First-principles data

Q: What does r²SCAN give for monoclinic LiBa2Fe2N3 (#15)?
A: The bulk modulus is 69 GPa.

Q: What does r2SCAN+rVV10 give for the (111) surface of F (Cmce)?
A: The surface energy per unit area is 0.1 J/m².

Q: What does r2SCAN+rVV10 give for orthorhombic Sr2Si?
A: The calculated energy band gap is 0.6 eV.

Q: What does r2SCAN+U+rVV10 give for orthorhombic AgCoPO4 (#62)?
A: The shear modulus G is 38 GPa and the Young's modulus of elasticity is 102 GPa.

Q: What does r²SCAN give for triclinic Na6Be8O11 (#2)?
A: The cell volume per atom is 10 Å³/atom.
As measured, it has a volume of 10.64 Å³/atom (diffraction).

Task: estimate the r²SCAN result for the (012) surface plane of orthorhombic Co2Si3 (#54) (no spin).
Answer: surface energy per unit area 1.1 J/m²

Q: What does r²SCAN give for gamma′-Fe4N?
A: The largest atom-resolved magnetic moment is 3.13 Bohr magnetons, the spontaneous magnetization is 2.33 T, the absolute value of the spin polarization at EF is 61 % and the energy gain of the FM state over the most stable alternative spin configuration is 270 meV per magnetic atom.
Experimentally, Fe4N (Pm-3m) has an ordered moment of 2 μB (for Fe, face-centre site) and a saturation magnetisation of 1.8 T (γ', 298 K).

Q: What does r²SCAN give for orthorhombic Y2Te3 (#70)?
A: The ΔEf is -1.7 eV atom⁻¹.

Task: estimate the r²SCAN result for HoMgNi2As2 (P63/mmc) (remark: 4f moments left out).
Answer: magnetic moment 0.0 Bohr magnetons per atom

Q: What does r²SCAN give for tetragonal CaCoIn5 (#123)?
A: The mass per unit volume is 7.08 g/cm^3, the energy relative to competing phases is 31 meV/atom, the cohesive energy is 2.92 eV atom⁻¹ and the D(EF) is 0.35 per eV per atom.

Q: What does r²SCAN give for the (111) surface plane of cubic Sr2FeH6 (#225) (no spin)?
A: The ionization energy is 2.5 eV.

Task: estimate the the RPA on the bulk modulus (on r2SCAN's orbitals) result for tetragonal Mg2CdZn2Te5 (#119).
Answer: bulk modulus in the random-phase approximation 44.3 GPa